When the (001) surface plane of Hg1 Mg1 Se4 Zn2 (I4̄2m, no. 121) is calculated with r2SCAN+rVV10, the specific surface energy is 0.63 J/m^2.
When WO3 (P21/c) is calculated with DFT (r2SCAN), the computed band gap is 2.18 eV. In the lab, WO3 (phase not stated) shows a band gap of 2.8 eV (orthorhombic).
We ran r2SCAN+U on O4 W1 Y1 (Cmmm, no. 65) and found that its bulk modulus B0 is 195 GPa.
When LaMg10Pd2 (Fmmm) is calculated with DFT (r2SCAN), the shear modulus μ is 24 GPa and the Young's modulus E is 62 GPa.
When O4 Sn1 Zr1 (P2/c, no. 13) is calculated with G0W0 with spin-orbit coupling, the computed band gap is 5.74 eV.
When In1 Ir6 O36 Y17 (P1, no. 1) is calculated with r2SCANh, the volume is 13.6 A^3/atom.
We ran r2SCAN+rVV10 on the (100) surface plane of alpha-tin monosulfide and found that its VBM depth below vacuum (semi-local functional) is 4.57 eV and its depth of the conduction band minimum below the vacuum level in semilocal DFT is 3.60 eV. When the (100) surface of SnS (Pnma) is measured, the ionisation energy is 4.87 eV (orthorhombic (GeS-type, Pnma), (100) face, XPS secondary cut-off) and the electron affinity is 3.78 eV (orthorhombic (GeS-type, Pnma), (100) face, photoemission plus optical absorption).
When the (112̄0) surface plane of Al2 Cu1 Rh3 (P3̄m1, no. 164) is calculated with DFT (r2SCAN) (remark: on (11−20), O next to Al and Rh, H to Rh), the H₂O dissociated-state energy with the fragments next to each other (r2SCAN meta-GGA) is -1.10 eV.
When Zn8MnAl15O32 (C2/m) is calculated with r2SCANh, the mass per unit volume is 4.71 g/cm³ and the energy relative to the most stable decomposition products is 6 meV per atom.
We ran DFT (r2SCAN) on K1 O12 Sb3 Zn4 (R3, no. 146) and found that its bulk modulus B0 is 127 GPa.
When Sb1 Sc4 Te3 (I4/mmm, no. 139) is calculated with r2SCAN+rVV10, the volume is 25.2 A^3/atom.
We ran the study of a defect in HSE06 (with r2SCAN+rVV10's lattice and size correction) on interstitial C in PdSeO3 (C2/m) and found that its donor level below the CBM (HSE06) is 1.62 eV and its HSE06 ionization energy of the deepest defect level, measured from the nearer band edge is 0.65 eV.